## rhombohedral ordered Mg<sub>0.6</sub>Zn<sub>0.4</sub>O in R-3m, uniaxially strained by +3% along [0001]
MACE-MPA-0+D3(BJ) (machine-learned potential) results
E<sub>strain</sub>: 7.345 meV/atom
longitudinal stress in uniaxial tension (+) or compression (−): 8.264 GPa

## InPN2 in P3m1, on the lattice of InBN2
r2SCAN meta-GGA results
DOS near E<sub>F</sub> (about ±0.2 eV): 0.376 states/eV per atom
mean Fermi velocity ⟨v<sub>F</sub>⟩: 3.412 10⁵ m/s

## cubic perovskite CsCaBr<sub>3</sub> in Pm-3m
DFT (PBEsol) results
hole conductivity effective mass (directional harmonic mean): 1.276 m₀

## trigonal titanium tantalum niobium nitride (TiTaNb<sub>4</sub>N<sub>6</sub>) in P3m1
DFT (PBE) results
V/N: 10.6 Å^3/atom

## tetragonal Ti-Ta-Co compound TiTaCo<sub>6</sub> in P4/mmm, sheared by +2.25% between the [110] and [001] axes
EAM (force field) results
E<sub>strain</sub>: 1.955 meV/atom
σ<sub>shear</sub>: 2.230 GPa

## monoclinic In<sub>2</sub>Ga<sub>5</sub>P<sub>2</sub>Sb<sub>5</sub> in Cm
PET-OMat-S (machine-learned potential) results
ΔH<sub>f</sub>: -0.14 eV/atom

## cubic perovskite CaFeO<sub>3</sub>
DFT-LDA results
V/N: 9.9 Å^3/atom

## alpha-SnO in P4/nmm, -3.6% (001) biaxial strain
PBE+D3 results
V/N: 17.5 Å^3/atom
experimental value: unstrained SnO (P4/nmm): volume = 17.48 Å³/atom (diffraction)